First-principles data

2H-WSe2 was studied in HSE06+D3(BJ), where its calculated widest band gap in the vicinity of the Fermi level equals 1.484 eV and its calculated energy gap between occupied and unoccupied states equals 1.484 eV. As measured, it has a band gap of 1.3 eV (2H, time-resolved ARPES).
Sc substituting for In (site 2 of 3) in InGaN2 [Pm] (1 in 6) was studied in GW (G₀W₀@r²SCAN), where its calculated widest band gap in the vicinity of the Fermi level equals 1.383 eV and its calculated energy gap between occupied and unoccupied states equals 1.383 eV. In the lab, In0.5Ga0.5N (alloy, wurtzite, P63mc) shows a band gap of 1.75 eV (film, 295 K, optical absorption).
Br substituting for S in Cs2CdS2 [Ibam] (1 in 12) was studied in hybrid DFT (HSE06), where its calculated widest band gap in the vicinity of the Fermi level equals 1.764 eV, its calculated energy gap between occupied and unoccupied states equals 0.847 eV, its net spin magnetization integrated over the cell equals 1 μ_B and its maximum local spin moment equals 0.182 μ_B.
Within B1WC, a neutral missing calcium atom (VCa) in CTAS (Ca3Al3Si2TaO14) (46 atoms/cell) is found to have a calculated widest band gap in the vicinity of the Fermi level of 4.430 eV, a net spin magnetization integrated over the cell of 2 μ_B and a maximum local spin moment of 0.502 μ_B.
Within DFT-PBEsol, a tellurium dopant on a bromine site (TeBr) in tetragonal beryllium copper bromide BeCu2Br4 [I-42m] (1 out of 20) is found to have a calculated widest band gap in the vicinity of the Fermi level of 1.682 eV and a calculated energy gap between occupied and unoccupied states of 0.000 eV.
Within DFT-PBEsol, a 2D sheet of strontium thorium bromide SrThBr6 is found to have a calculated widest band gap in the vicinity of the Fermi level of 2.541 eV and a calculated energy gap between occupied and unoccupied states of 2.541 eV.
A tin dopant on a zirconium site (SnZr) in ferroelectric orthorhombic ZrO2 (1 out of 8) was studied in hybrid DFT (HSE06), where its calculated widest band gap in the vicinity of the Fermi level equals 5.471 eV and its calculated energy gap between occupied and unoccupied states equals 5.471 eV. As measured, ZrO2 (phase not stated) has a band gap of 5.8 eV (gate oxide).
A neutral missing cadmium atom (VCd) in aluminate sodalite Cd4Al6O12Te (46 atoms/cell) was studied in DFT (r2SCAN), where its calculated widest band gap in the vicinity of the Fermi level equals 2.292 eV and its calculated energy gap between occupied and unoccupied states equals 0.000 eV.